Computed values

Q: What does PBE give for LaZn2In2 (space group I4/mmm) (compare: elements)?
A: The equilibrium volume V0 (GGA-PBE) is 23.12 A^3/atom and the PBE formation energy is -0.412 eV/atom.

Q: What does PBE give for CaRh2P2 (space group I4/mmm) (compare: structure)?
A: The equilibrium volume V0 (GGA-PBE) is 15.86 A^3/atom and the PBE formation energy is -0.981 eV/atom.

Task: estimate the PBE result for rocksalt SSc (space group #225) (compare: structure).
Answer: equilibrium volume V0 (GGA-PBE) 17.75 A^3/atom and PBE formation energy -1.889 eV/atom
As measured, it has a volume of 17.23 Å³/atom (diffraction) and a formation enthalpy of -413 kJ/mol (NaCl type, 298 K).

Task: estimate the PBE result for GaAlCl4 (space group I41/a) (compare: mixture).
Answer: equilibrium volume V0 (GGA-PBE) 29.06 A^3/atom and PBE formation energy -1.319 eV/atom

Q: What does PBE give for LiSn2 (space group #123) (compare: mixture)?
A: The equilibrium volume V0 (GGA-PBE) is 23.55 A^3/atom and the PBE formation energy is -0.207 eV/atom.

Q: What does PBE give for BIr3Rh (space group #156) (compare: mixture)?
A: The equilibrium volume V0 (GGA-PBE) is 12.90 A^3/atom and the PBE formation energy is -0.096 eV/atom.

Task: estimate the PBE result for B2 NiGa (space group Pm-3m) (compare: structure).
Answer: equilibrium volume V0 (GGA-PBE) 12.42 A^3/atom and PBE formation energy -0.354 eV/atom
In the lab, it shows a volume of 12.02 Å³/atom (diffraction) and a formation enthalpy of -89.7 kJ/mol (give or take 0.02, by high-temperature direct synthesis calorimetry).

Task: estimate the PBE result for CaBeGe (space group P4/nmm) (compare: mixture).
Answer: equilibrium volume V0 (GGA-PBE) 18.79 A^3/atom and PBE formation energy -0.377 eV/atom